Calculated properties

formula	symmetry	system	theory	computed bandgap energy [eV]	expt.
magnesium cadmium zinc telluride Mg2Cd2ZnTe5	No. 8	-	B1WC	2.28	-
PdAuAgIn intermetallic	No. 216	-	PBEsol	0.00	-
Al2NP	No. 160	+0.8% biaxial strain in the (10-10) plane	HSE06+D3(BJ)	0.17	-
MgZn5Se2Te4	No. 156	+2.25% uniaxial strain along [1-100], other dimensions held	PBEsol	0.64	-
lanthanum iron rhodium germanide La2FeRhGe4	No. 38	+1.5% biaxial strain in the (010) plane, other dimensions held	PBEsol	0.00	-
calcium tin oxide CaSnO3	No. 148	+2.25% shear strain between [1-100] and [11-20]	HSE06	4.71	unstrained CaSnO3 (R-3): band gap 4.4 eV (powder, optical absorption)
Na2ScH5	P4/mmm	-	HSE06	2.70	-
Ba2GdNbO6	Fm-3m	-	r2SCAN	3.36	-